First-principles data

1. tiemannite (mercury(II) selenide): PET-OMAD-S (machine-learned potential) bulk elastic modulus 49 GPa [experiment: bulk modulus = 50 GPa]